Simulation summary

Formula & Space group & Case & Theory & Remark & net magnetization [μB per atom] & expt. \\
\hline
Re3MoSe2Te6 & P3m1 & - & LDA+SOC & - & 0.02 & - \\
intermetallic CrAl & Pm-3m, No. 221 & - & LDA & not the ground state & 1.26 & - \\
intermetallic Mn2CoAl & F-43m, No. 216 & ε = +1% along [001], all other strain components zero & PBEsol & doubtful & 0.50 & unstrained Mn2CoAl (F-43m): saturation moment per atom = 0.5 μB (polycrystal, 5 K, SQUID magnetometry) \\
TiZrCl4F2 & I4/mmm, No. 139 & - & SOGGA & - & 0.24 & - \\
Ni5Sn & Cmmm & - & r²SCAN & - & 0.34 & - \\
CuGdOSe & P4/nmm, No. 129 & +2.25% [100] uniaxial strain & HLE17 & - & 1.75 & - \\
intermetallic ScCo2Pb & Fm-3m, No. 225 & - & HSE06 & - & 0.79 & - \\
manganese iridium cobalt germanide MnIrCoGe & F-43m, No. 216 & at a pressure of 12 GPa & HSE06 & - & 1.27 & - \\
Y2Ti3MnAl4C2 & Fmmm & - & rMS-RPBEl & not the ground state & 0.20 & - \\
copper silver cobalt bromide CuAgCoBr4 & I-4, No. 82 & - & LDA+U & - & 0.43 & - \\
sodium molybdenum bromide Na2MoBr6 & R-3, No. 148 & -4.5% [11-20] uniaxial strain & rVV10 & - & 0.22 & - \\
hexagonal iron monogermanide & P6/mmm, No. 191 & -3% equibiaxial strain in (10-10) & LDA & - & 0.67 & unstrained FeGe (cubic B20, P213): saturation moment per atom = 0.5 μB \\